DFT results

Formula	Symmetry	Case	Theory	Remark	Mean atomic volume [Å³/atom]	expt.
Nb₃WMo₃	Fmm2	-	MACE-MPA-0 (machine-learned potential)	-	16.7	-
Na₂SeO₄	Cmcm	+1.5% uniaxial strain parallel to [010]	DFT (PBEsol)	-	14.1	unstrained Na2SeO4 (Fddd): volume = 13.94 Å³/atom (diffraction)
CaIn2SiO6	Cc	-	PET-OMat-S (machine-learned potential)	-	13.6	-
LiCN	Pnma	-	PET-MAD-S 1.6 (machine-learned potential)	-	17.6	volume = 17.69 Å³/atom (diffraction)
In5C3N	P63mc	+0.75% biaxial strain in the (10-10) plane	DFT (r2SCAN)	-	16.9	-
K3SF	Pm-3m	-	DFT (PBEsol)	-	25.0	-
Zr4Pt2NiPd	P1	-	DFT (PBEsol)	-	18.1	-
Li₂BiSbS₂Cl₄	Amm2	-	HSE06+D3	-	21.8	-
Ga₄NP₂As	P3m1	-	DFT (r2SCAN)	-	18.6	-
Mn3Al5	Cmmm	+1.5% biaxial strain in the (001) plane	DFT (PBEsol)	-	13.7	-
Pd₃In₂Sn₃	R3̄m	at 10 gigapascals	hybrid DFT (HSE06)	-	18.6	-
Sr₂LaSnO	P4/mmm	-	PBEsol+U	-	25.7	-
In5Al3P4Sb4	R3m	-	hybrid DFT (HSE06)	-	28.0	-
NiCo₂Sn₂	Pmma	-	DFT (PBEsol)	-	14.6	-
Zn3Sb2	C2/m	+1.2% biaxial strain in the (010) plane	DFT (LDA)	-	23.5	-
VMo2TaSe8	P3m1	-0.75% uniaxial strain along [11-20]	rev-vdW-DF2	-	20.7	-
V₂AlC MAX phase	P6₃/mmc	ε_biax = +2.25% in the (101̄0) plane	DFT (PBEsol)	-	12.1	-
paramontroseite VO₂	Pnma	+2% uniaxial strain parallel to [001]	PET-OMat-S (machine-learned potential)	doubtful: it relaxed to a cell whose proportions differ from the given one's by over 8%	11.5	unstrained VO2 (Pnma): volume = 11.21 Å³/atom (diffraction)
CsCl-type IrAl	-	ε_biax = +1.5% in the (111) plane	hybrid DFT (HSE06)	-	13.6	-
FeAlO₄	P2₁/c	-	DFT (PBEsol)	not the ground state	8.9	-
Sr₂HgAsSb	Cmc2₁	ε_biax = -0.5% in the (001) plane	hybrid DFT (HSE06)	-	31.1	-
MgTiF₆	P3̄1c	+1.5% uniaxial strain parallel to [0001]	hybrid DFT (HSE06)	-	12.7	-
BaPt₂P	I4₁/amd	-	PET-OMat-S (machine-learned potential)	-	26.9	-
Na₃VTe₄	R3m	at 3 gigapascals	BEEF-vdW	-	28.0	-
SrPd₂AsP₃	Imm2	ε_biax = -1.6% in the (010) plane	DFT (r2SCAN)	-	19.8	-
BaAl₂ZrO₆	P4/mmm	at 10 gigapascals	rigid-ion Morse (force field)	-	10.1	-
KLiZnO2	C2/m	+2.4% uniaxial strain along [001]	DFT (r2SCAN)	-	12.9	-
VAg₃	P6₃/mmc	-	SevenNet-0 (machine-learned potential)	-	17.2	-
Zn7CuO8	P4/mmm	-	SevenNet-l3i5 (machine-learned potential)	-	10.1	-
ScRh₄In₃	R3̄m	-	DFT (r2SCAN)	-	16.4	-
ordered In₀.₄Al₀.₆N	C2/m	-	DFT (PBEsol)	-	10.1	-
Pt₃Cu₄	R3m	ε_biax = +1.5% in the (101̄0) plane	PET-OMAD-S (machine-learned potential)	-	13.4	-